intermetallic Au3CuSn4 (C2/m, no. 12)
functional: TPSS
electronic density of states near the Fermi level (within about 0.2 eV): 0.336 states/eV per atom

HfPt3Si4 (hafnium platinum silicide) (Pm, no. 6), +2.4% uniaxial strain along [100]
functional: SCAN
electronic density of states near the Fermi level (within about 0.2 eV): 0.450 states/eV per atom

NbC (niobium carbide) (Fm-3m, no. 225), on the lattice of HfC
functional: r2SCAN
electronic density of states near the Fermi level (within about 0.2 eV): 0.408 states/eV per atom
⟨vF⟩: 7.576 10⁵ m/s

Cu2ZrP2 (copper zirconium phosphide) (P-3m1, no. 164), +1.2% uniaxial strain along [0001]
functional: LDA
electronic density of states near the Fermi level (within about 0.2 eV): 0.145 states/eV per atom
E(ε) − E(0): 1.361 meV atom⁻¹
applied uniaxial stress (σ > 0 for tension): 2.417 GPa

intermetallic Pt4AgLiIn2 (P4/mmm, no. 123), on the lattice of Pt4AgCuIn2
functional: PBEsol
electronic density of states near the Fermi level (within about 0.2 eV): 0.263 states/eV per atom

FeNiB (iron nickel boride) (Ima2, no. 46), at 4 GPa
functional: PBE
electronic density of states near the Fermi level (within about 0.2 eV): 0.774 states/eV per atom
spin polarization around the Fermi energy: -33.10 %
largest single-site spin moment (m_max): 1.843 Bohr magnetons

HfZrCN (P4/mmm, no. 123)
functional: PBEsol
electronic density of states near the Fermi level (within about 0.2 eV): 0.231 states/eV per atom
⟨vF⟩: 8.594 10⁵ m/s
Voigt–Reuss–Hill shear modulus: 195.4 GPa
Young's modulus E in the Hill approximation: 470.4 GPa
second-order elastic constant C11: 516.8 GPa
second-order elastic constant C12: 170.3 GPa

FeF2 (iron fluoride) (P42/mnm, no. 136)
functional: LAK
electronic density of states near the Fermi level (within about 0.2 eV): 0.408 states/eV per atom
spin polarization around the Fermi energy: -100 %
largest single-site spin moment (m_max): 3.743 Bohr magnetons
experiment: ordered moment = 4.05 μB (for Fe, at a low temperature)

intermetallic TiCo (P-6m2, no. 187)
functional: LDA
electronic density of states near the Fermi level (within about 0.2 eV): 1.320 states/eV per atom
⟨vF⟩: 2.263 10⁵ m/s

CdHgSe2 (cadmium mercury selenide) (P4/mmm, no. 123)
functional: LAK
electronic density of states near the Fermi level (within about 0.2 eV): 0.285 states/eV per atom
⟨vF⟩: 4.662 10⁵ m/s

Ge2Si5C (Pm)
functional: PBEsol
electronic density of states near the Fermi level (within about 0.2 eV): 0.124 states/eV per atom

ScTaC2 (scandium tantalum carbide) (R-3m, no. 166), +1.6% biaxial strain in the (0001) plane, other dimensions held
functional: r2SCAN
electronic density of states near the Fermi level (within about 0.2 eV): 0.129 states/eV per atom
E(ε) − E(0): 11.35 meV atom⁻¹
mean in-plane stress (negative in compression): 9.322 GPa